Computed values

DFT (r2SCAN) predicts that Pa4Sb3 (I-43d) (remark: the magnetic order is undecided) has a largest atomic moment of 1.20 μB, a magnetisation of 0.00 T, a size of the spin polarisation at Fermi level of 0.0 % and a lead of parallel spins over the best other order of -2 meV per magnetic atom.
In experiments on B2Co3Gd (P6/mmm), the saturation moment per atom is 1.15 μB. DFT (PBE) predicts that B₂Co₃Gd (P6/mmm) has a largest atomic moment of 6.93 μB, a magnetisation of 1.23 T, a size of the spin polarisation at Fermi level of 7 % and a lead of parallel spins over the best other order of 3 meV per magnetic atom.
r2SCAN+U gives Co₁₁Li₂₁O₃₂ (C2) a largest atomic moment of 0.95 μB, a magnetisation of 0.00 T and a lead of parallel spins over the best other order of -6 meV per magnetic atom.
r2SCAN+U predicts that Ba2Ge2VO7Cl (P4bm) has a largest atomic moment of 1.50 μB, a magnetisation of 0.00 T and a lead of parallel spins over the best other order of -1.7 meV per magnetic atom.
DFT (r2SCAN) gives CaEu₂H₆ (P-6) a largest atomic moment of 6.60 μB, a magnetisation of 1.42 T and a lead of parallel spins over the best other order of 10 meV per magnetic atom.
r2SCAN+U gives F₆K₂Mo (C2/m) (remark: the magnetic order is undecided) a largest atomic moment of 1.09 μB, a magnetisation of 0.14 T and a lead of parallel spins over the best other order of 0.0 meV per magnetic atom.
Measurements on Zr2Co11 (rhombohedral) find a saturation magnetisation of 0.8 T. DFT (PBE) gives Zr2Co11 (R-3m) a largest atomic moment of 1.66 μB, a magnetisation of 1.02 T, a size of the spin polarisation at Fermi level of 65 % and a lead of parallel spins over the best other order of 53 meV per magnetic atom.
DFT (r2SCAN) gives AuEuSi (P-6m2) a largest atomic moment of 6.76 μB, a magnetisation of 0.00 T, a size of the spin polarisation at Fermi level of 0.0 % and a lead of parallel spins over the best other order of -2 meV per magnetic atom.
DFT (r2SCAN) gives B₁₂Ce₃N₂ (I4/mmm) a largest atomic moment of 0.97 μB, a magnetisation of 0.17 T and a size of the spin polarisation at Fermi level of 70 %.
DFT (r2SCAN) gives As₂CsFeNi (Pmma) a largest atomic moment of 2.98 μB, a magnetisation of 0.00 T, a size of the spin polarisation at Fermi level of 0.0 % and a lead of parallel spins over the best other order of -345 meV per magnetic atom.
hybrid DFT (HSE06) predicts that CrO (P42/mmc) has a largest atomic moment of 2.89 μB and a magnetisation of 0.00 T.
DFT (PBE) predicts that Ag₂LaO₄ (I4₁/a) has a largest atomic moment of 0.13 μB, a magnetisation of 0.08 T, a size of the spin polarisation at Fermi level of 3 % and a lead of parallel spins over the best other order of 4 meV per magnetic atom.
DFT (r2SCAN) predicts that RbMn2P2H (C2/m) has a largest atomic moment of 3.73 μB, a magnetisation of 0.00 T and a lead of parallel spins over the best other order of -524 meV per magnetic atom.
r2SCAN+rVV10 gives chenite (CuH₆O₁₄Pb₄S₂) (remark: the magnetic order is undecided) a largest atomic moment of 0.70 μB, a magnetisation of 0.04 T and a lead of parallel spins over the best other order of 0.0 meV per magnetic atom.
In the lab, KCoAsO4 (R-3) shows a saturation moment per atom of 0.3143 μB (powder, in a saturating field, 2 K, SQUID magnetisation). DFT (r2SCAN) gives KCoAsO4 (R-3) (remark: the magnetic order is undecided) a largest atomic moment of 2.57 μB and a magnetisation of 0.33 T.
When BaCoS2 (P4/nmm) is measured, the ordered moment is 3 μB (for Co, roughly, by neutron diffraction, on a powder). hybrid DFT (HSE06) predicts that BaCoS₂ (Cmcm) has a largest atomic moment of 2.46 μB, a magnetisation of 0.00 T and a lead of parallel spins over the best other order of -109 meV per magnetic atom.
r2SCAN+U gives BaCoFe₃O₇ (P1) a largest atomic moment of 3.97 μB, a magnetisation of 0.00 T and a lead of parallel spins over the best other order of -285 meV per magnetic atom.
DFT (r2SCAN) gives Fe2Zn (Fd-3m) a largest atomic moment of 2.69 μB, a magnetisation of 1.51 T, a size of the spin polarisation at Fermi level of 49 % and a lead of parallel spins over the best other order of 46 meV per magnetic atom.
DFT (r2SCAN) gives F₅LiPd₂ (Cc) a largest atomic moment of 1.34 μB, a magnetisation of 0.00 T and a lead of parallel spins over the best other order of -91 meV per magnetic atom.
DFT (PBE) predicts that BBeO₃ (P2/c) has a largest atomic moment of 0.69 μB, a magnetisation of 0.25 T and a size of the spin polarisation at Fermi level of 99 %.
Experiment gives MnNiSi (Pnma) a saturation moment per atom of 0.773 μB (300 K, at 20 kOe). DFT (r2SCAN) gives MnNiSi (Pnma) a largest atomic moment of 3.15 μB, a magnetisation of 0.99 T, a size of the spin polarisation at Fermi level of 10 % and a lead of parallel spins over the best other order of 55 meV per magnetic atom.
r2SCAN+U+rVV10 predicts that Cl₆KMnMo (Pmc2₁) has a largest atomic moment of 4.45 μB, a magnetisation of 0.00 T and a lead of parallel spins over the best other order of -79 meV per magnetic atom.
DFT (r2SCAN) predicts that AgTi (P4/mmm) has a largest atomic moment of 0.90 μB, a magnetisation of 0.00 T, a size of the spin polarisation at Fermi level of 0.0 % and a lead of parallel spins over the best other order of -12 meV per magnetic atom.
r2SCAN+rVV10 gives K2Mn4As3F (I-4m2) a largest atomic moment of 3.93 μB, a magnetisation of 0.00 T and a lead of parallel spins over the best other order of -403 meV per magnetic atom.
r2SCAN+U gives Eu2CoSi2O7 (P-421m) a largest atomic moment of 6.76 μB, a magnetisation of 0.78 T and a lead of parallel spins over the best other order of -22 meV per magnetic atom.
r2SCAN+U predicts that Fe₃LiO₄ (P-1) has a largest atomic moment of 3.98 μB, a magnetisation of 0.74 T and a lead of parallel spins over the best other order of -17 meV per magnetic atom.
r2SCAN+U predicts that LiNi₂O₄ (P4₁22) has a largest atomic moment of 0.94 μB, a magnetisation of 0.18 T and a lead of parallel spins over the best other order of 149 meV per magnetic atom.
DFT (r2SCAN) predicts that K₆Te₄Ti (Pmn2₁) (remark: the magnetic order is undecided) has a largest atomic moment of 1.61 μB, a magnetisation of 0.05 T and a lead of parallel spins over the best other order of 0.0 meV per magnetic atom.
r2SCAN+rVV10 predicts that Br₆OsTl₂ (I4/mmm) has a largest atomic moment of 1.20 μB and a magnetisation of 0.00 T.
DFT (r2SCAN) predicts that CaFe₂P₂ (I4/mmm) has a largest atomic moment of 2.21 μB, a magnetisation of 0.00 T, a size of the spin polarisation at Fermi level of 0.0 % and a lead of parallel spins over the best other order of -62 meV per magnetic atom.
r2SCAN+U gives Ni₆O₁₁U₂ (P4/mmm) a largest atomic moment of 1.67 μB, a magnetisation of 0.00 T and a lead of parallel spins over the best other order of -68 meV per magnetic atom.
DFT (r2SCAN) gives MnNNa₂ (P4/nmm) a largest atomic moment of 3.02 μB, a magnetisation of 0.00 T, a size of the spin polarisation at Fermi level of 0.0 % and a lead of parallel spins over the best other order of -213 meV per magnetic atom.